According to DFT (PBE), monoclinic Al4GeO8 in C2/m has a cell volume per atom of 10.2 Å3/atom. At the PET-MAD-S 1.6 (machine-learned potential) level, orthorhombic NbO4W in Cmmm shows a cell volume per atom of 11.4 Å3/atom. At the LAK level, tetragonal HfO4Si in I4_1/amd shows a cell volume per atom of 10.8 Å3/atom. In experiments on it, the volume is 10.73 Å³/atom (diffraction). At the PBE+D3(BJ) level, monoclinic GaSbSe2Te in Pm shows a cell volume per atom of 25.2 Å3/atom.